| Formula | Symmetry | System | experiment | Method | Result |
|---|---|---|---|---|---|
| rhombohedral bismuth aluminum sulfide (BiAlS3) | R3c | - | - | GGA-PBEsol | lattice constant a 6.620 Å; lattice constant c 16.55 Å; density 5.269 g/cm³; mean distance to the nearest neighbour 2.458 Å; shortest distance from Al to its first shell of neighbours 2.386 Å; longest distance from Al to its first shell of neighbours 2.488 Å |
| rutile-type VF2 | - | +1% biaxial strain in the (001) plane | unstrained VF2 (rutile, P42/mnm): a = 4.8, c = 3.24 Å (X-ray diffraction); unstrained VF2 (tetragonal, P42/mnm): density 3960 kg/m³, or 3.96 g/cm³ | GGA-PBE | lattice constant a 4.877 Å; lattice constant c 3.259 Å; density 3.810 g/cm³; mean distance to the nearest neighbour 2.107 Å; shortest distance from F to its first shell of neighbours 2.107 Å; longest distance from F to its first shell of neighbours 2.111 Å |
| SnGe2Si3N8 | Pm | -3% uniaxial strain along [100] | - | GGA-PBEsol | lattice constant a 7.691 Å; lattice constant b 3.054 Å; lattice constant c 8.003 Å; density 4.610 g/cm³; mean distance to the nearest neighbour 1.772 Å; shortest distance from Sn to its first shell of neighbours 1.957 Å |
| hexagonal intermetallic NdPt5 | P6/mmm | - | a = 5.346, c = 4.392 Å (diffraction) | GGA-PBE | lattice constant a 5.415 Å; lattice constant c 4.432 Å; density 16.52 g/cm³; mean distance to the nearest neighbour 2.779 Å; shortest distance from Nd to its first shell of neighbours 3.126 Å; longest distance from Nd to its first shell of neighbours 3.499 Å |
| monoclinic tantalum tungsten carbide (Ta2WC3) | C2/m | - | - | GGA-PBEsol | lattice constant a 13.57 Å; lattice constant b 3.120 Å; lattice constant c 6.222 Å; density 15.05 g/cm³; mean distance to the nearest neighbour 2.195 Å; β of the conventional cell 103.1 ° |
| monoclinic VAsO4F | C2/c | - | - | PBE+U | lattice constant a 7.515 Å; lattice constant b 7.544 Å; lattice constant c 7.445 Å; β of the conventional cell 118.4 ° |
| Cs2Se3 | Cmc21 | - | a = 8.015, b = 11.406, c = 8.282 Å (diffraction, on the paper's own axes) | r²SCAN | lattice constant a 8.050 Å; lattice constant b 11.64 Å; lattice constant c 8.361 Å; density 4.263 g/cm³; mean distance to the nearest neighbour 2.868 Å |
| trigonal GeBi3SbS7 | P3m1 | -3% biaxial strain in the (0001) plane | - | rev-vdW-DF2 | lattice constant a 3.855 Å; lattice constant c 22.29 Å; density 6.056 g/cm³; mean distance to the nearest neighbour 2.722 Å; shortest distance from Sb to its first shell of neighbours 2.663 Å; longest distance from Sb to its first shell of neighbours 2.893 Å |
| K2NaAlF6 | Fm-3m | - | a = 8.118 Å (295 K, powder X-ray diffraction), density 3.002 g/cm³ (elpasolite, calculated from X-ray cell) | GGA-PBEsol | lattice constant a 8.118 Å; density 3.007 g/cm³; mean distance to the nearest neighbour 2.074 Å; shortest distance from K to its first shell of neighbours 2.878 Å; longest distance from K to its first shell of neighbours 2.878 Å |
| trigonal Al4TeSeS2 | P3m1 | at 6 GPa | - | r2SCAN+D3(BJ) | lattice constant a 3.633 Å; lattice constant c 15.22 Å; density 3.615 g/cm³; mean distance to the nearest neighbour 2.386 Å; shortest distance from Te to its first shell of neighbours 2.544 Å; longest distance from Te to its first shell of neighbours 2.544 Å |
| monoclinic WMoS2Te2 | Cm | -0.75% biaxial strain in the (100) plane | - | r2SCAN+D3(BJ) | lattice constant a 14.07 Å; lattice constant b 3.335 Å; lattice constant c 5.733 Å; density 7.546 g/cm³; mean distance to the nearest neighbour 2.498 Å; shortest distance from W to its first shell of neighbours 2.384 Å |
| niobium selenide (NbSe2) | - | 2D sheet | - | GGA-PBEsol | lattice constant a 3.421 Å; mean distance to the nearest neighbour 2.588 Å; height between the outermost atoms 3.345 Å; shortest distance from Nb to its first shell of neighbours 2.588 Å; longest distance from Nb to its first shell of neighbours 2.588 Å |